DFT results

According to EAM (force field), Co4Pt7 [#2] has a B0 of 264 GPa.
According to DFT (LDA), AlH6Lu [#166] has a conduction-band effective mass of 0.26 m0.
At the DFT-r2SCAN level, F6TlU [#148] (remark: doubtful) shows a B0 of 21 GPa.
According to HLE17, O2Si [#19] (+1% biaxial strain in the (001) plane) has a computed lowest direct band-gap energy E_dir of 6.833 eV. As measured, unstrained O2Si (P42/mnm) has an optical gap of 8.75 eV (single crystal, 290 K, optical absorption threshold).
At the DFT-r2SCAN level, Fe6Ga2N [#123] (+2.4% biaxial strain in the (001) plane, other dimensions held) shows a DOS within ~0.2 eV of EF of 0.558 states/eV per atom, a spin polarization near the Fermi level of -59.84 % and a maximum site-projected spin moment of 2.772 μ_B.
At the DFT-r2SCAN level, Ca2Pt [#225] shows a volume per atom of 27.9 Å³/atom.
At the HSE12s+SOC level, Ir4MgSc [#216] (-0.5% uniaxial strain along [111]) shows a computed bandgap energy of 0.00 eV.
According to DFT-HSE06, La2SbTe [#67] has a DOS within ~0.4 eV of EF of 0.380 states/eV per atom.